Computed values

Formula & Space group & Case & Functional & Remark & Result & measured \\
\hline
Ca$_{5}$ZnO$_{6}$ & C2/m & H$_{i}$ & the study of a defect in DD-RSH-CAM (with r2SCAN's lattice and size correction) & - & defect acceptor level above the VBM (DD-RSH-CAM) 4.88 eV; distance of the deepest charge transition level from the closer band edge, calculated with DD-RSH-CAM 1.71 eV; H$_{i}$ donor transition level below the CBM, calculated with DD-RSH-CAM 1.71 eV; formation energy of interstitial H⁺ with the Fermi level at the valence band maximum (DD-RSH-CAM, H$_{2}$ gas reference) -2.97 eV & - \\
LuNi$_{2}$O$_{5}$ & Pbam & - & r2SCAN+U & - & bulk elastic modulus 186 GPa & - \\
YFeSi & Pnma & - & r2SCAN & - & net magnetization 0.00 Bohr magnetons per atom & - \\
Nb$_{4}$Ir$_{3}$B$_{6}$ & P-6m2 & spin-unpolarized & r2SCAN & - & formation energy per atom -0.49 eV atom⁻¹ & - \\
Ta$_{8}$W$_{7}$Au$_{6}$ & Fmmm & - & r2SCAN & - & formation energy per atom -0.11 eV atom⁻¹ & - \\
Si2(CN2)N2 & Aea2 & - & DD-r2SCANH & - & excess of the smallest direct bandgap over the fundamental bandgap at the DD-r2SCANH level 0.06 eV & - \\
Cs$_{8}$Li$_{4}$Ge$_{12}$SbAs$_{3}$ & R3 & - & r2SCAN & - & calculated density 4.27 g/cc; E$_{hull}$ (compound itself excluded from the hull) 23 meV/atom; cohesive energy of the solid 2.87 eV atom⁻¹ & - \\
Ba$_{4}$PdIn$_{2}$O$_{8}$ & I4/mmm & - & HSE06 & - & calculated smallest direct gap 1.10 eV & - \\
Ti$_{8}$GeSi$_{7}$ & P-1 & - & r2SCAN & - & average volume per atom 14.9 A^3/atom & - \\
nickel phosphate & Cmce & - & HSE06 & the magnetic order is undecided & net magnetization 0.15 Bohr magnetons per atom & - \\
Ta$_{2}$WMo$_{2}$O$_{14}$ & R-3m & - & DD-r2SCANH with spin-orbit coupling & - & calculated band gap 3.81 eV & - \\
B13C3N12 & P-3m1 & - & HSE06 & - & calculated smallest direct gap 2.21 eV & - \\
Al$_{3}$SbBr$_{6}$ & P6$_{3}$ & Zn$_{Al}$ & r2SCAN+rVV10, against HSE06's band edges & - & acceptor level above the VBM 0.99 eV; depth of the deepest CTL from the closest band edge 0.99 eV; peak emission energy E$_{em}$ of the defect 1.65 eV; classical carrier capture barrier ΔE$_{b}$ 1.42 eV & - \\
Ru$_{3}$Al$_{2}$Ge$_{2}$ (001) surface & I4/mmm & - & r2SCAN & - & H adsorption energy (r2SCAN) -0.25 eV; ΔE$_{ads}$(CO) at the r²SCAN level -0.24 eV; r²SCAN adsorption energy difference ΔE_H − ΔE_CO -0.01 eV & - \\
aluminum oxyhydroxide & C2/m & - & r2SCAN & - & rigidity modulus 73 GPa; modulus of elasticity 183 GPa & AlO(OH) (Pmn21): shear modulus 145.2 GPa (single crystal, Brillouin scattering) \\
BiInO4 & P-421m & - & r2SCAN & - & formation energy per atom -1.30 eV atom⁻¹ & - \\
Ag2CuPSe4 & I-4 & (101) surface & r2SCAN+rVV10 & may be polar & γ$_{surf}$ 0.49 J/m^2 & - \\
Nb$_{3}$F$_{7}$ (001) surface & I4/mmm & slab: large & the study of adsorption in HSE06 (starting from r2SCAN+rVV10's structures) & - & HSE06 adsorption energy of CO -0.50 eV & - \\
BaCe$_{2}$ZrN$_{4}$ & Cmmm & - & r2SCAN & the magnetic order is undecided & max. atomic moment 0.60 μB; μ_0M_s 0.13 T; absolute DOS spin polarization at E$_{F}$ 73 %; lowest energy among non-FM spin configurations, referenced to FM 2 meV per magnetic atom & - \\
KPt$_{8}$Si$_{8}$ & P422 & - & r2SCAN & - & bulk elastic modulus 136 GPa & - \\
silicon carbide & P4$_{2}$/mnm & - & HSE06 & - & calculated band gap 2.95 eV & SiC (6H, P63mc): band gap 3.0 eV (300 K) \\
Zr15GeO32 & I-42m & neutral O vacancy & r2SCAN & - & M$_{tot}$(with vacancy) − M$_{tot}$(pristine) 0.00 μB & - \\
Tl(OH)F$_{2}$ & R3m & - & r2SCAN+rVV10 & - & formation energy per atom -1.44 eV atom⁻¹ & - \\
NiAs-type rhodium monotelluride (10-10) surface & - & - & r2SCAN+rVV10 & - & work function Φ 4.79 eV & - \\
Li4MgGe2Se7 & Cc & - & r2SCAN+rVV10 & - & average volume per atom 23.8 A^3/atom & - \\
Cu$_{3}$ZnTi$_{24}$Se$_{48}$I & Pm & - & r2SCAN+rVV10 & - & calculated density 4.85 g/cc; E$_{hull}$ (compound itself excluded from the hull) 34 meV/atom; cohesive energy of the solid 4.62 eV atom⁻¹; electronic DOS g(E$_{F}$) 0.37 per eV per atom & - \\
Ca$_{2}$Sm$_{3}$Pt$_{3}$ (10-12) surface & P6$_{3}$/mcm & - & r2SCAN & - & work function Φ 2.88 eV & - \\
Ti$_{2}$Mn$_{3}$Ge & P6$_{3}$/mmc & - & r2SCAN & the magnetic order is undecided & max. atomic moment 2.62 μB; μ_0M_s 0.14 T; absolute DOS spin polarization at E$_{F}$ 29 % & - \\
Lu$_{3}$Ru$_{2}$Ge$_{3}$ & Cmcm & - & r2SCAN & - & rigidity modulus 67 GPa; modulus of elasticity 169 GPa & - \\
SrNb$_{2}$O$_{4}$ & Pmmn & - & r2SCAN & - & bulk elastic modulus 159 GPa & - \\
AcSe$_{2}$ (100) surface & P2$_{1}$/c & - & r2SCAN+rVV10 & - & γ$_{surf}$ 0.64 J/m^2 & - \\
MnAg$_{3}$In$_{2}$ & Pm & - & PBEsol & - & net magnetization 0.00 Bohr magnetons per atom & - \\